How well do first-principles methods describe Ba2LaAg5S6 (C2/m)?

### Volume
| source | value | notes |
|---|---|---|
| GGA-PBEsol | 22.87 Å³/atom | calculated |
| MACE-MPA-0 (machine-learned potential) | 24.57 Å³/atom | calculated |
| r²SCAN | 23.99 Å³/atom | calculated |
| r2SCAN+rVV10 | 23.49 Å³/atom | calculated |
| CHGNet 0.3.0 (machine-learned potential) | 24.61 Å³/atom | calculated |
| GGA-PBE | 24.29 Å³/atom | calculated |
| experiment | 23.47 Å³/atom | diffraction |